Calculated properties

- NaCl-type rubidium hydride: GGA-PBEsol volume 26.0 Å3/atom; vs experiment: volume = 27.35 Å³/atom (298 K, diffraction)
- wurtzite InN (P63mc): LDA volume 15.0 Å3/atom; vs experiment: volume = 15.39 Å³/atom (diffraction)
- dititanium carbide (Ti<sub>2</sub>C) (#166): GGA-PBE volume 13.2 Å3/atom
- MgO<sub>6</sub>Ti<sub>2</sub>Zn (#146): rigid-ion Morse (force field) volume 10.5 Å3/atom
- AlBP<sub>2</sub> (#12): GGA-PBE volume 15.9 Å3/atom
- indium antimonide (InSb): LDA volume 33.8 Å3/atom; vs experiment: volume = 34.12 Å³/atom (diffraction)
- Cd2V2O7 (C2/m): LDA+U volume 13.6 Å3/atom; vs experiment: Cd2V2O7 (P-1): volume = 12.79 Å³/atom (296 K, diffraction)
- rhombohedral Sb (R-3m): GGA-PBE volume 31.9 Å3/atom; vs experiment: volume = 29.96 Å³/atom (4 K, diffraction)